Simulation summary

Crystal, Space group, System, observed, Method, Remark, Result
YPt2, Fd-3m, -, volume 18.22 Å³/atom (diffraction), DFT-r2SCAN, -, V/N 19 A^3/atom
Sr3InIrO6, R-3c, "gap: G0W0, wavelength: 248, period: 100, width: 30, height: 150", -, "r2SCAN with the gap of G0W0 from r2SCAN, with independent particles", -, film refractive index at 248 nm 2.25; extinction coefficient κ of the film at a wavelength of 248 nm 0.35
Ruddlesden–Popper O7Sn2Sr3, "Cmc21, no. 36", temperature: 300, -, Boltzmann equation in the hybrid HSE06, -, "average κ_L at 300 K (HSE06, BTE) 2.76 W/mK; lattice thermal conductivity along the least conductive direction at 300 K (BTE, HSE06) 2.41 W/mK; lattice thermal conductivity anisotropy ratio κ_max/κ_min at 300 K (BTE, HSE06) 1.28; mode-averaged relative phonon linewidth ⟨Γ/ω⟩ (HSE06 + BTE, 300 K) 3.54 %; HSE06 BTE fraction of phonon thermal conductivity arising from intermode tunneling at 300 K 20.36 %"
O5PRe, "C2/c, no. 15", -, -, DFT-r2SCAN, -, V/N 15 A^3/atom
Pd-Al compound PdAl, "P213, no. 198", -, -, DFT-r2SCAN, -, bulk modulus 166 GPa
GeMn2O4, "Fd-3m, no. 227", -, -, Boltzmann equation in r2SCAN+U, -, wave-like tunneling fraction of the lattice thermal conductivity at 300 K from the Boltzmann transport equation with r2SCAN+U 5.00 %; average phonon linewidth-to-frequency ratio at 300 K from the Boltzmann transport equation with r2SCAN+U 2.20 %
Ca4ZnO5, C2/m, carriers: both, -, "HSE06 with spin-orbit coupling where it matters, over all directions", -, CBM effective mass 0.43 m_0
Ca-Rh-Bi compound CaRhBi2, "P4/nmm, no. 129", -, -, DFT-r2SCAN, the magnetic order is undecided, magnetization M 0.1 μB per atom